GGA-PBE gives the (110) surface of Si (space group Ia-3) (7.1 Å film, hydrogen-capped) a γ (relative to bulk and molecular H$_2$) of 0.089 J/m².
DFT-LDA predicts that a F substitutional on O in rutile-type zirconia (25% F doping, +1% biaxial strain in the (001) plane) (remark: doubtful: the moment doesn't fit the electron count, so bands are partly filled on this k-mesh) has a computed largest gap near E$_F$ of 3.777 eV and a computed energy gap between occupied and unoccupied states of 0.000 eV. As measured, undoped ZrO2 (phase not stated) has a band gap of 5.8 eV.
r²SCAN predicts that an Al substitutional on Mg (site 1 of 2) in ordered Mg$_{0.5}$Zn$_{0.5}$O (space group No. 8) (1/9 substitution) has a lattice constant a of 5.625 Å, a lattice parameter b of 9.746 Å, a lattice constant c of 5.179 Å, a mean distance between the dopant and its 4 nearest neighbours of 1.794 Å and a ΔV$_{atom}$/V$_{atom}$ of 0.081 %.
GGA-PBEsol gives a N substitutional on O (next to 2 Ti) in Ba$_2$NbTiO$_6$ (space group No. 123) (1/24 substitution) a DOS within ~0.4 eV of E$_F$ of 0.188 states/eV per atom.
HSE gives a (11$\bar{2}$0)-oriented film of AlBAs$_2$ (approx. thickness: 9 Å, orientation: {110} (parent cubic basis)) a conduction band minimum below the vacuum level of 4.29 eV.
DFT-LDA gives Na$_4$Ta$_3$NbO$_{12}$ (space group No. 229) a computed band gap E$_g$ of 2.09 eV.
GGA-PBE predicts that antifluorite rubidium sulfide (space group No. 225) has a highest Γ-point phonon frequency of the simulation cell of 172.0 cm^-1.
SevenNet-0+D3(BJ) (machine-learned potential) predicts that a neutral Bi antisite on the Se site (site 3 of 3) in nevskite (bismuth monoselenide) (36-atom cell, Bi-rich growth conditions) has an E$_{form}$ of 0.38 eV.
GGA-PBEsol gives a neutral Pd vacancy in PdTeSe (space group No. 156) (27-atom host supercell, chemical potentials taken from the elemental phases) an E$_{form}$ of 1.56 eV.
GGA-PBE gives rock-salt hafnium nitride an average volume per atom of 11.7 A^3/atom. Measurements on HfN (Fm-3m) find a volume of 11.53 Å³/atom (diffraction).
revPBE gives a (110)-oriented film of rhodium (around 13 angstroms thick, outermost rhodium swapped out for nickel) a net magnetic moment μ of 0.15 Bohr magnetons per atom.
GGA-PBE predicts that the (10$\bar{1}$0) MoNbAs$_2$ surface (space group No. 164) (slab thickness = 5.8 Å) has a computed band gap E$_g$ of 0.00 eV.
GGA-PBE predicts that a neutral O vacancy (next to 1 Ir and 2 Mo) in Mo$_2$RuIrO$_8$ (space group No. 65) (24-atom host supercell, chemical potentials taken from the elemental phases) has an E$_{form}$ of 4.07 eV.
PET-OMat-S (machine-learned potential) gives GaAl$_5$AsP$_5$ (space group No. 25) a bulk modulus B of 79 GPa.
GGA-PBE gives a Hf substitutional on Zr in ordered Zr$_{0.5}$Ti$_{0.5}$Si$_2$ (space group No. 22) (1/6 substitution) a lattice constant a of 4.963 Å, a lattice parameter b of 8.500 Å, a lattice constant c of 8.791 Å, a mean distance between the dopant and its 10 nearest neighbours of 2.762 Å and a ΔV$_{atom}$/V$_{atom}$ of -0.256 %.
PBEsol+D3 gives the (100) bismuth selenide surface (space group No. 62) (slab thickness = 5.8 Å) (remark: doubtful: it includes the strain energy of another functional's geometry) a γ$_{surf}$ of 0.35 J/m².
AM05 gives As substituting for O (site 3 of 3) in Sn3GeO8 (space group Immm) (1 in 16) a computed largest gap near E$_F$ of 0.278 eV and a computed energy gap between occupied and unoccupied states of 0.000 eV.
GGA-PBE predicts that the (110) zircon lutetium orthovanadate surface (slab thickness = 5.0 Å) has a γ$_{surf}$ of 0.70 J/m².
PBE+D3(BJ) gives a P substitutional on Se (site 2 of 3) in Tl$_2$Ga$_2$SSe$_3$ (space group No. 156) (16.7% P-doped) a lattice constant a of 3.915 Å, a lattice constant c of 15.90 Å, a mean distance between the dopant and its 3 nearest neighbours of 2.332 Å and a ΔV$_{atom}$/V$_{atom}$ of -1.662 %.
optB88-vdW gives Mg3ZnO4 (space group Pm-3m) (remark: doubtful: it includes the strain energy of another functional's geometry) a ZnO–MgO mixing energy (Fm$\bar{3}$m endmembers as reference) of -3.180 meV/atom.
GGA-PBEsol gives a Cl substitutional on O in antifluorite potassium oxide (1/8 substitution) (remark: doubtful) a total magnetization of the cell of 0.109 μ_B and a largest local spin magnetic moment μ$_{spin}$ of 0.002 μ_B.
GGA-PBE gives CdZnO2 (space group Pmc21) a bulk modulus B of 108 GPa.
PBE0 gives a neutral Ti vacancy in tetragonal strontium titanate (40-site supercell) a computed largest gap near E$_F$ of 1.881 eV, a computed energy gap between occupied and unoccupied states of 0.000 eV and a largest local spin magnetic moment μ$_{spin}$ of 0.471 μ_B. Experiment gives undoped SrTiO3 (perovskite, I4/mcm) a band gap of 3.26 eV (single crystal, 3 K, optical absorption).
r2SCAN+D3(BJ) predicts that Mg substituting for Sb in rhombohedral Sb2Te3 (space group R-3m) (1 in 14) has a lattice constant a of 4.259 Å, a lattice constant c of 31.00 Å, a mean distance between the dopant and its 6 nearest neighbours of 2.979 Å and a ΔV$_{atom}$/V$_{atom}$ of -1.748 %.
GGA-PBEsol gives P substituting for Se in zinc-blende BeSe (space group F-43m) (1 in 27) a substitution energy of 2.29 eV.
TPSS predicts that a Mo substitutional on Hf (next to 6 N) in Hf$_2$NbCN$_2$ (space group No. 156) (1/8 substitution) has a DOS within ~0.4 eV of E$_F$ of 0.280 states/eV per atom.
HSE06@PBE gives w-boron nitride a computed band gap E$_g$ of 6.58 eV. Experimentally, BN (hexagonal, P63/mmc) has a band gap of 6.0 eV (direct).
GGA-PBEsol gives hafnium oxide (space group No. 61) an average volume per atom of 11.4 A^3/atom. When it is measured, the volume is 11.04 Å³/atom (diffraction).
GGA-PBEsol predicts that the (110) CuNi surface (space group No. 123) (slab thickness = 3.5 Å) has a DOS within ~0.2 eV of E$_F$ of 1.264 states/eV per atom, an electron spin polarization in an energy window around E$_F$ of -72.10 % and a largest local spin magnetic moment μ$_{spin}$ of 0.791 μ_B.
PBE+D3 predicts that the (010) orthorhombic cesium lead bromide surface (slab thickness = 9.1 Å) has a conduction band minimum below the vacuum level of 2.60 eV.
GGA-PBE gives the (11$\bar{2}$0) ordered CdS$_{0.2}$Te$_{0.8}$ surface (space group No. 160) (slab thickness = 4.6 Å) an ionisation energy of 5.53 eV.
optB88-vdW gives a Zr substitutional on Ti (6-fold site) in BST50 (space group No. 99) (1/6 substitution) (remark: doubtful: it includes the strain energy of another functional's geometry) a substitution energy of -0.63 eV.